Simulation summary

Compound	Space group	Case	Method	Remark	Result	measured
rhombohedral Sc2Tb2BaLi2Te6	R-3m, #166	-	r2SCAN, for the best-conducting or the mean polarisation	above a zero of ε1 at 1.75 eV that is too damped to count	lowest plasmon excitation energy (polarization-averaged or polarized along the best-conducting direction) 14.22 eV	-
trigonal ordered GeSb0.5As1.5	P3m1, #156	-	r2SCAN+rVV10	-	B0 29 GPa	-
RbCuO	Cmcm	-	r2SCAN+U	-	mean atomic volume 23.4 A^3/atom	RbCuO (I4/m): volume 22.12 Å³/atom (diffraction)
monoclinic Be9Si3N10	Pm, #6	-	DD-r2SCANH	-	calculated VBM–CBM gap 6.32 eV	-
rhombohedral AlIr2ReY4CaH24 (11-20)	R3m, #160	-	DFT (r2SCAN)	-	γ_surf 0.76 J/m²	-
Li2I3	C2/m	-	r2SCAN+D4	-	heat of formation -1.08 eV atom⁻¹	-
Bi8TiF6	P1	-	DFT (r2SCAN)	-	magnetic moment 0.00 μB per atom	-
pyrite-type ferrous fluoride	-	-	DFT (r2SCAN)	the magnetic order is undecided	maximum local moment m_max 3.41 Bohr magnetons; μ0M 0.00 T	FeF2 (amorphous): saturation moment per atom 1.3 μB (film, approximate; saturated at high field, below 21 K, magnetization); FeF2 (rutile, P42/mnm): ordered moment 3.93 μB (single crystal, for Fe, high-energy nonresonant magnetic x-ray diffraction)
Gd2CuTiO6	P21/c	-	r2SCAN+U	-	mean atomic volume 11.7 A^3/atom	-
TiVC2	Pmmn	(102) surface	DFT (PBEsol)	-	WF 4.12 eV	-
Cu2PtSc3O6	P-3m1	-	DFT (r2SCAN)	-	mean atomic volume 12.8 A^3/atom	-
hexagonal Hf2B2N	P-6m2, #187	-	DFT (r2SCAN)	-	mean atomic volume 10.8 A^3/atom	-